| Compound | Space group | Theory | Remark | Result | measured |
|---|---|---|---|---|---|
| CoHf3B2 | #38 | DFT (r2SCAN) | - | calculated VBM–CBM gap 0.00 eV | - |
| Ti8O11 | #1 | r2SCAN+U | the magnetic order is undecided | net magnetization 0.00 Bohr magnetons per atom | - |
| Sr2MnP2 | Ibam | DFT (r2SCAN) | - | calculated VBM–CBM gap 1.34 eV | - |
| CdAgPd2 | #139 | DFT (r2SCAN) | - | formation enthalpy -0.30 eV/atom | - |
| RhTeI | #11 | r2SCAN+D4 | - | formation enthalpy -0.42 eV/atom | - |
| orthorhombic cadmium diphosphide | - | r2SCAN+rVV10 | - | net magnetization 0.00 Bohr magnetons per atom | - |
| CuAgCs2Br6 | #139 | r2SCAN+rVV10 | - | mass density 5.11 g/cm^3; ΔE vs. competing phases 1 meV atom⁻¹; crystal binding energy relative to isolated atoms 2.88 eV/atom; DOS at EF 0.19 per eV per atom | - |
| Sc2CO | I41/amd | DFT (r2SCAN) | - | mean atomic volume 11.9 Å3/atom | - |
| Sr4Co4O11 | R-3m | r2SCAN+U | - | formation enthalpy -1.96 eV/atom | - |
| disodium telluride | #194 | DFT (r2SCAN) | - | mean atomic volume 27.7 Å3/atom | Na2Te (Fm-3m): volume = 32.42 Å³/atom (diffraction) |
| Ni2La4O9 | #21 | DFT (r2SCAN) | - | calculated VBM–CBM gap 0.45 eV | - |
| Mg3Ca3Sb4 | #160 | hybrid DFT (HSE06) | - | calculated smallest direct band-gap energy Eg,dir 1.88 eV | - |
| VP2O7 | P21/c | r2SCAN+U | the magnetic order is undecided | net magnetization 0.10 Bohr magnetons per atom | - |
| SnIrTa | #216 | DFT (r2SCAN) | - | formation enthalpy -0.62 eV/atom | - |
| AgRbS | #62 | r2SCAN+rVV10 | - | formation enthalpy -0.77 eV/atom | - |
| MgLi2Si | #216 | hybrid DFT (HSE06) | - | net magnetization 0.00 Bohr magnetons per atom | - |
| VMnLi2O4 | #7 | r2SCAN+U | - | mean atomic volume 11.3 Å3/atom | - |
| Mn2I3F | #5 | a study of an altermagnet's splitting in HSE06 (with r2SCAN+U+rVV10's k-mesh correction) | from a coarse k-mesh | HSE06 mean altermagnetic band splitting 0.059 eV | - |
| VBr4F | Fmm2 | r2SCAN+D4 | - | mean atomic volume 31.5 Å3/atom | - |
| SnBa2As2Se6 | #147 | DFT (r2SCAN) | - | mass density 4.84 g/cm^3; ΔE vs. competing phases 59 meV atom⁻¹; crystal binding energy relative to isolated atoms 3.59 eV/atom | - |
| BaPtH4 | C2/c | DFT (r2SCAN) | - | net magnetization 0.00 Bohr magnetons per atom | - |
| NaOH | R-3 | DFT (PBE) | - | mass density 1.41 g/cm^3; ΔE vs. competing phases 34 meV atom⁻¹; crystal binding energy relative to isolated atoms 3.45 eV/atom | NaOH (Cmcm): density = 2.03 g/cm³, cohesive energy = 999.75 kJ/mol (298 K) |
| WOF3 | #136 | r2SCAN+rVV10 | - | mean atomic volume 12.6 Å3/atom | - |
| KCN | Imm2 | DFT (PBE) | - | formation enthalpy -0.27 eV/atom | KCN (Fm-3m): formation enthalpy = -113 kJ/mol, or -0.39 eV/atom (298 K) |
| Rb2Co3S4 | Ibam | DFT (r2SCAN) | - | mass density 3.85 g/cm^3; ΔE vs. competing phases -48 meV atom⁻¹; crystal binding energy relative to isolated atoms 3.90 eV/atom | - |
| GaTi3 | #221 | DFT (r2SCAN) | - | K0 122 GPa | - |
| ZnCu3LuS4 | #26 | DFT (r2SCAN) | - | calculated VBM–CBM gap 1.26 eV | - |
| Pd4RuTi3 | #123 | DFT (r2SCAN) | - | mass density 9.26 g/cm^3; ΔE vs. competing phases 23 meV atom⁻¹; crystal binding energy relative to isolated atoms 5.26 eV/atom; DOS at EF 0.47 per eV per atom | - |
| DySBr | #59 | r2SCAN+rVV10 | - | mean atomic volume 28.9 Å3/atom | - |
| Ra3TeF4 | #123 | r2SCANh | - | formation enthalpy -3.60 eV/atom | - |
| yttrium oxide bromide | #59 | hybrid DFT (HSE06) | - | calculated VBM–CBM gap 5.65 eV | - |
| Cs2Al2O9As2 | #2 | hybrid DFT (HSE06) | - | formation enthalpy -2.14 eV/atom | - |